{"compound": "Ca3AlN3", "space_group": "P21/c", "method": "r2SCAN", "ΔH_f [eV/atom]": -1.21}
{"compound": "ordered Hf0.5Ti0.5O2", "space_group": "#13", "lab value": "Hf0.5Ti0.5O2 (orthorhombic alpha-PbO2 type, disordered, Pbcn): formation enthalpy -3.513 eV/atom (powder, 298 K, oxide-melt solution calorimetry with tabulated oxide enthalpies)", "method": "r2SCAN", "ΔH_f [eV/atom]": -3.54}
{"compound": "CaAsP2", "space_group": "P-1", "method": "r2SCAN", "ΔH_f [eV/atom]": -0.69}
{"compound": "Ruddlesden-Popper Sr3Fe2O6", "space_group": "#139", "lab value": "formation enthalpy -684.6 kcal/mol (298 K)", "method": "r2SCAN+U", "ΔH_f [eV/atom]": -2.55}
{"compound": "NaAgGa2O4", "space_group": "P21", "system": "no spin", "method": "r2SCAN", "ΔH_f [eV/atom]": -1.70}
{"compound": "Ag2F5", "space_group": "P-1", "method": "r2SCAN", "ΔH_f [eV/atom]": -1.26}
{"compound": "CaPbTe2", "space_group": "P4/mmm", "method": "r2SCAN+rVV10", "ΔH_f [eV/atom]": -1.20}
{"compound": "AlTi2O5", "space_group": "#36", "method": "r2SCAN+U", "ΔH_f [eV/atom]": -3.26}
{"compound": "Ti2NbSi", "space_group": "#86", "method": "PBEsol", "ΔH_f [eV/atom]": -0.52}
{"compound": "LiMgN", "space_group": "Pnma", "method": "r2SCAN+rVV10", "ΔH_f [eV/atom]": -0.81}
{"compound": "CrRh5", "space_group": "#65", "method": "r2SCAN", "ΔH_f [eV/atom]": -0.10}
{"compound": "Li3Ni4SbO8", "space_group": "#139", "method": "HSE06", "ΔH_f [eV/atom]": -1.65}
{"compound": "ScHBr2", "space_group": "P63/mmc", "method": "r2SCAN", "ΔH_f [eV/atom]": -1.51}
{"compound": "TiV2C2", "space_group": "Immm", "method": "r2SCAN", "ΔH_f [eV/atom]": -0.73}
{"compound": "SiAs4Te7", "space_group": "#164", "method": "rev-vdW-DF2", "ΔH_f [eV/atom]": 0.02}
{"compound": "MgFeCr4O8", "space_group": "F-43m", "method": "HSE06", "ΔH_f [eV/atom]": -2.37}
{"compound": "Ba2S3", "space_group": "#109", "method": "r2SCAN", "ΔH_f [eV/atom]": -1.93}
{"compound": "Sb2AsS2", "space_group": "C2/m", "method": "r2SCAN+rVV10", "ΔH_f [eV/atom]": -0.23}
{"compound": "α-V2O5", "lab value": "formation enthalpy -1556 kJ/mol, or -2.3033 eV/atom (298 K)", "method": "r2SCAN+U", "ΔH_f [eV/atom]": -2.29}
{"compound": "Hg3MnS4", "space_group": "#160", "method": "HSE06", "ΔH_f [eV/atom]": -0.48}
{"compound": "Fe6Zn5", "space_group": "C2/m", "method": "r2SCAN", "ΔH_f [eV/atom]": 0.10}
{"compound": "PdPt2Zn8", "space_group": "Immm", "method": "r2SCAN", "ΔH_f [eV/atom]": -0.42}
{"compound": "NaGdCu2F8", "space_group": "#97", "method": "r2SCAN+U", "ΔH_f [eV/atom]": -2.93}
{"compound": "Ta3Ga2N", "space_group": "#213", "method": "r2SCAN", "ΔH_f [eV/atom]": -0.62}